Simulation summary

## delafossite AgInO2 (R-3m), -1% biaxial strain in the (11-20) plane
DFT-r2SCAN results
cell volume per atom: 14.7 Å3/atom
expt.: unstrained AgInO2 (R-3m): volume 14.63 Å³/atom (diffraction)

## Mg2O8Ru3 (C2/m)
DFT-HSE06 results
remark: doubtful
ΔEf: -1.51 eV per atom

## Nb2ReSe8Sn (Cm), ε = +2.25% along [010], all other strain components zero
PBEsol+DMFT results
maximum PM-phase persistent d-shell moment: 0.176 μB
maximum instantaneous local moment of a d shell: 1.707 μB
mass enhancement factor: 1.094

## AcBi2Li3 (P-3m1)
N12-SX results
cell volume per atom: 25.2 Å3/atom

## FGeSr (R-3m)
DFT-r2SCAN results
computed direct gap Eg,dir: 0.706 eV

## GeNi6Pt (P-6m2), without spin polarization
rMS-RPBEl results
mean density of states in a window of roughly ±0.2 eV centred on EF: 1.716 states/eV per atom

## As2CdNa4 (R-3m)
PET-OMAD-S+D3(BJ) (machine-learned potential) results
isotropic shear modulus μ (Hill approximation): 11.79 GPa
Young's modulus (Voigt–Reuss–Hill average): 30.39 GPa
elastic constant C11: 45.78 GPa
elastic constant C12: 11.56 GPa
elastic constant C13: 11.13 GPa
elastic constant C33: 57.29 GPa

## W3Mo3Pt2 (P-4m2), -2.4% biaxial strain in the (001) plane
LAK results
mean density of states in a window of roughly ±0.2 eV centred on EF: 0.698 states/eV per atom

## NiMgAs (F-43m)
RPA@r2SCAN results
remark: doubtful: it includes the strain energy of another functional's geometry
ΔEf: -0.44 eV per atom

## CdZnSSe (P63mc), -2% biaxial strain in the (10-10) plane
DFT-HSE06 results
c-axis length: 13.12 angstrom
mass per unit volume: 5.043 g/cm^3
mean nearest-neighbour (NN) spacing: 2.407 angstrom
smallest first-neighbour distance of cadmium: 2.515 angstrom
maximum distance from Cd to its first-shell neighbors: 2.627 angstrom
relative change in the (10-10) interplanar spacing: 1.946 %

## CoCuS4Sn (Imma)
DFT-r2SCAN results
directionally averaged hole effective mass (harmonic mean): 2.051 m0
isotropic shear modulus μ (Hill approximation): 51.60 GPa
Young's modulus (Voigt–Reuss–Hill average): 131.2 GPa
VRH Poisson's ratio: 0.272
longitudinal sound velocity vl (polycrystalline): 5.786 km/s

## CoCuTa2 (I4/mmm)
HSE12 results
cell volume per atom: 14.5 Å3/atom